Simulation summary

According to r2SCAN+D3(BJ)-ATM, a 2D sheet of ZrS2 (space group #166) (3 layers) has an ionization energy of 6.77 eV. In experiments on ZrS2 (P-3m1), the ionisation energy is 6.9 eV (single crystal, (001) face, photoemission threshold).